At the r²SCAN+rVV10 level, the (010) surface of Ti5NbC3 (C2/m) shows a workfunction of 3.55 eV.
At the PBEsol level, BaSn5 (P6/mmm) shows an Allen–Dynes logarithmic average frequency of 6.9 meV, a London penetration depth λL in the clean limit of 41 nm, a ξ_clean of 239 nm, a superconducting gap variation over the Fermi surface of 40 % and a twice the first moment of the Eliashberg function α²F(ω) of 62 meV².
According to TASK, tetragonal BaHfN₂ (P4/nmm) has a calculated E_gap of 2.16 eV. Experiment gives BaHfN2 (P4/nmm) a band gap of 2.17 eV (polycrystal, optical absorption edge).
At the r²SCAN+rVV10 level, orthorhombic Au₄InSb₃ (Cmmm) shows a hyperbolic bandwidth of 0.00 eV, a CIELAB chroma of 1, a L* of 92, a colour coordinate a* of 0.00, a CIELAB b* of -1 and a smallest principal plasma frequency ħω_p of 7.70 eV.